| formula | symmetry | system | method | remark | result |
|---|---|---|---|---|---|
| KZnSb | P63/mmc, hexagonal | - | r2SCAN+rVV10 | - | heat of formation -0.50 eV/atom |
| RbHfF5 | Cmce, orthorhombic | - | DFT (r2SCAN) | - | heat of formation -3.86 eV/atom |
| Ag17In9 | Cm | interstitial H | DFT (r2SCAN) | - | Eb of one added H atom -0.81 eV; relaxation volume Ω_rel of an interstitial hydrogen atom 7.5 Å³; difference in total cell magnetic moment (with minus without one interstitial H atom) 0.00 μB |
| Sc5Te4 | I4/m, tetragonal | - | DFT (r2SCAN) | - | V/N 27.2 A^3/atom |
| 3C-carborundum | F-43m, cubic | - | a search for surface states (r2SCAN) | - | computed extent of unoccupied surface states into the band gap 0.57 eV; computed intrusion of filled surface bands into the bulk gap 0.54 eV; computed energy range of the band gap covered by surface states 1.10 eV |
| Ti8CN3 | C2/m | - | DFT (r2SCAN) | - | V/N 12.6 A^3/atom |
| Ta5Ge3 (213) surface | I4/mcm, tetragonal | - | RPBE | - | RPBE E_ads(CO2, molecular) -2.30 eV |
| TmRu2Ge2 | I4/mmm, tetragonal | point defect V_Ru^{0}, ruthenium chemical potential at its upper limit | DFT (r2SCAN) | - | formation energy E_f 1.42 eV |
| Sc4As3Te (201) surface | Cmmm, orthorhombic | - | DFT (r2SCAN) | - | surface energy σ 0.61 J/m^2 |
| Sc3ZnN | Pm-3m, cubic | - | DFT (r2SCAN) | - | B0 114 GPa |
| ZnRuO4 | I-4 | - | DFT (r2SCAN) | - | V/N 19.1 A^3/atom |
| FeNiCuGe2 | P3m1, trigonal | - | DFT (r2SCAN) | the magnetic order is undecided | maximum on-site magnetic moment 2.58 μB; magnetic polarization J 0.00 T; Fermi-level spin polarization magnitude 0.00 %; energy advantage of parallel spin alignment over the best alternative arrangement -1 meV per magnetic atom |
| Ca3Al2TiSi3O13F2 | Cc | ion: Mn2+ | a hybrid's calculation of manganese's light (HSE06 ΔSCF on r2SCAN+U's structure, scaled to measurement) | - | photon energy of Mn(II) emission 1.94 eV |
| PrNi2Si2 | I4/mmm | (103) surface, no spin | DFT (r2SCAN) | - | surface energy σ 1.39 J/m^2 |
| LaMoO4 | C2/c | (010) surface | DFT (r2SCAN) | - | H2O adsorption energy -0.94 eV |
| HoSeBr | Pmmn, orthorhombic | point defect Cl_Se | a hydrogen-like model (on r2SCAN+rVV10's band mass) | a hydrogen-like estimate; 4f levels left out | DD-RSH-CAM donor transition level below the conduction band minimum 0.08 eV; min(ET − EV, EC − ET) for the deepest defect level in DD-RSH-CAM 0.08 eV |
| Y2Mn5Co12 (0001) surface | R-3m, rhombohedral | - | DFT (r2SCAN) | - | surface energy σ 1.83 J/m^2 |
| stannite-type Cu2CdSiTe4 | - | - | the study of doping limits (r2SCAN, against HSE06's band edges) | - | upper limit of the Fermi level under n-type doping, measured down from the CBM 0.71 eV; VBM-referenced Fermi energy at the hole-doping limit -0.05 eV; larger of the n-type and p-type doping limits 0.71 eV |
| Ba5Ti2N6 | P-1, triclinic | - | DFT (r2SCAN) | - | B0 64 GPa |
| In2AsS | P4/mmm, tetragonal | - | r2SCANh | - | computed bandgap energy 0.00 eV |
| Mg7Zn4GeO12 (11-20) surface | P3m1, trigonal | - | DFT (r2SCAN) | - | surface energy σ 1.51 J/m^2 |
| Ta2Be | I4/mcm, tetragonal | - | r2SCAN+rVV10 | - | B0 200 GPa |
| Pd5GaAs (100) surface | P4/mmm, tetragonal | - | DFT (r2SCAN) | on (100), nearest to Pd | r2SCAN dissociative adsorption energy of H2S (adjacent fragments) -0.68 eV |
| In5As3S3 | Cm, monoclinic | - | DFT (r2SCAN) | - | B0 37 GPa |
| V6GeSi | Pm-3 | - | DFT (r2SCAN) | - | average energy of a set of vacancies 2.26 eV |
| Sr2Ti3Ta4O18 | P21/c, monoclinic | - | hybrid DFT (HSE06) | - | computed bandgap energy 4.61 eV |
| GdMoB4 (211) surface | Pbam, orthorhombic | - | DFT (r2SCAN) | - | hydrogen adsorption energy calculated with the r²SCAN functional -1.43 eV; r2SCAN-calculated adsorption energy E_ads for OH -2.198 eV; ΔE(H*) − ΔE(OH*) computed with r2SCAN 0.77 eV |
| SrPt2InGe (201) surface | P4/nmm, tetragonal | - | DFT (r2SCAN) | - | work function Φ 3.52 eV |
| MgZr2O5 | Cmcm | - | G₀W₀@r2SCAN, before the exciton | - | computed fundamental gap from G0W0 without electron–hole interaction 6.88 eV |
| LaCu (150) surface | Cmcm, orthorhombic | - | DFT (r2SCAN) | - | work function Φ 2.70 eV |
| Nb3O | R-3c, rhombohedral | - | DFT (r2SCAN) | - | heat of formation -0.97 eV/atom |
| NaLi2Sb | Fm-3m | - | r2SCAN+rVV10 | - | V/N 19.5 A^3/atom |